DFT results

With LDA+U, we obtain for CdNaCsS2 (#119) a volume of 25 Å³ per atom.

With DFT-r2SCAN, we obtain for GaLiSSe (#24) a volume of 22 Å³ per atom.

With DFT-HSE06, we obtain for Rb2KTcO4 (I-4) a volume of 21 Å³ per atom.

With DFT-r2SCAN, we obtain for CuRuY (#74) (under biaxial strain of -2% in the (001) plane) a volume of 17 Å³ per atom.

Calculations on HgCu2GeS2Te2 (#42) with DFT-PBEsol yield a volume of 24 Å³ per atom.

When SnPd2Sc (Fm-3m) is measured, the volume is 17.19 Å³/atom (diffraction). With AM05, we obtain for Heusler SnPd2Sc a volume of 17 Å³ per atom.

With PET-OMat-S (machine-learned potential), we obtain for Pt2RhSc (#123) (+1% strain applied along the [100] axis) a volume of 16 Å³ per atom.

With MACE-MPA-0 (machine-learned potential), we obtain for MnBaKCsBr6 (#156) a volume of 43 Å³ per atom.